DFT results

[GGA-PBE] Ge5Sn [I-4m2]: electronic DOS in a window of about ±0.2 eV centered on the Fermi energy = 0.058 states/eV per atom
[MACE-MPA-0 (machine-learned potential)] FeIr6Au [P4/mmm]: average volume per atom = 14.6 Å3/atom
[DFT-LDA] GeS, nanosheet, -1.2% in-plane uniaxial strain perpendicular to the shortest lattice vector: E(ε) − E(0) = 0.179 meV/atom, in-plane uniaxial stress (+ tensile, − compressive) = -0.124 N/m
[DFT-LDA] Sb4Se3S3 [Pmn21], -1.6% biaxial strain in the (010) plane: hole effective mass mh* harmonically averaged over directions = 0.560 m0, E(ε) − E(0) = 3.513 meV/atom, half-trace of the in-plane stress tensor (compression negative) = -1.433 GPa
[r2SCAN0] La2Hf2O7 pyrochlore: theoretical Eg^dir = 7.253 eV
[DFT-LDA] Fe3Si [Pm-3n]: spin polarization near the Fermi level = 4.42 %, maximum site-projected spin moment = 1.986 μB [lab value: Fe3Si (DO3 ordered, Fm-3m): ordered moment 1.35 μB (for Fe, polarized neutron diffraction)]
[GGA-PBE] LiBiO3 [R-3c], -2% isotropic strain within the (0001) plane: E(ε) − E(0) = 6.730 meV/atom, half-trace of the in-plane stress tensor (compression negative) = -4.263 GPa
[PBE+D3] Zn2Ga2Se5 [P-3m1]: electronic DOS in a window of about ±0.2 eV centered on the Fermi energy = 0.256 states/eV per atom
[r2SCAN meta-GGA] Hf2TiCN2 [Imm2], +2.25% isotropic strain within the (001) plane: average volume per atom = 11.6 Å3/atom
[GGA-PBE] Mn2Pd3Sn [P-3m1]: unit-cell edge length a = 4.486 Å, lattice parameter c = 11.11 Å
[GGA-PBEsol] Li3WCl6 [Fm-3m]: theoretical density = 3.159 g/cm^3, average nearest-neighbor distance ⟨dNN⟩ = 2.577 Å, unit-cell edge length a = 9.574 Å, mean distance between the chlorine site and the 2 closest atoms = 2.394 Å
[PET-MAD-S 1.6 (machine-learned potential)] ZrPtGe2 [Pmn21], +3.6% isotropic strain within the (010) plane: average volume per atom = 18.6 Å3/atom
[MACE-MPA-0+D3(BJ) (machine-learned potential)] Pb2ZrTiO6 [Amm2]: average volume per atom = 14.0 Å3/atom
[GGA-PBEsol] 2H-SiC [P63mc]: unit-cell edge length a = 3.078 Å, lattice parameter c = 5.051 Å, theoretical density = 3.214 g/cm^3, average nearest-neighbor distance ⟨dNN⟩ = 1.884 Å, distance from carbon to the closest atom in its first coordination shell = 1.884 Å, longest C bond length in the first coordination shell = 1.898 Å [lab value: a = 3.081, c = 5.039 Å (α, wurtzite), density 3.2 g/cm³ (2H wurtzite, single crystal, X-ray density, X-ray diffraction)]
[vdW-DF-cx] WMoO6 [P4/n], uniaxial strain ε = -1.5% along [100]: average volume per atom = 13.2 Å3/atom
[GGA-PBE] PdAu [R-3m], uniaxial strain ε = +1.2% along [1-100]: average transverse strain = -0.456 %